Computed values

gamma-VH2 (space group No. 225) (under biaxial strain of -1.5% in the (001) plane) was studied in GGA-PBEsol, where its ab-plane ρ × λ equals 7.323 10⁻¹⁶ Ω m², its ρ_0λ along c equals 6.430 10⁻¹⁶ Ω m², its elastic strain energy equals 2.889 meV/atom and its mean in-plane stress (negative in compression) equals -5.215 GPa.

Within PBE0@PBE, ordered In0.5Al0.5N (space group No. 166) (under biaxial strain of +2% in the (0001) plane) is found to have a calculated band gap of 3.30 eV. As measured, In0.5Al0.5N (alloy, wurtzite, P63mc) has an optical gap of 2.56 eV (film, sputtered on sapphire, degenerate n-type 10^20-10^21 cm-3, Burstein-Moss shifted).

Within GGA-PBE, Ti2AlCu (space group No. 99) (remark: doubtful: the average over energy may be far from the value at the Fermi level itself, and can even change the other way) is found to have a density of states N(E) averaged over approximately E_F ± 0.2 eV of 0.816 states/eV per atom.

beta-Sn (space group I41/amd) was studied in r²SCAN (remark: without LO-TO splitting), where its highest optical phonon frequency at Γ equals 127 cm^-1. In experiments on it, the highest zone-centre phonon is 132.5 cm⁻¹ (β-Sn, Γ5 mode, neutron scattering).

ordered Ga0.25Al0.75N (space group No. 121) was studied in SevenNet-0+D3(BJ) (machine-learned potential), where its average volume per atom equals 10.7 Å^3/atom.

AgAlO2 (space group No. 194) (pressure: 8 GPa) was studied in GGA-PBEsol (remark: without LO-TO splitting), where its highest optical phonon frequency at Γ equals 819 cm^-1. In the lab, AgAlO2 (3-layer polytype, R-3m) at ambient pressure shows a highest zone-centre phonon of 711 cm⁻¹ (powder, Raman).

Within SevenNet-l3i5 (machine-learned potential), W2IrCu (space group No. 25) (remark: without LO-TO splitting) is found to have a highest optical phonon frequency at Γ of 223 cm^-1.

hexagonal close-packed Tc was studied in rSCAN, where its density of states N(E) averaged over approximately E_F ± 0.2 eV equals 0.915 states/eV per atom and its Fermi-surface average of v_F equals 5.365 10⁵ m/s.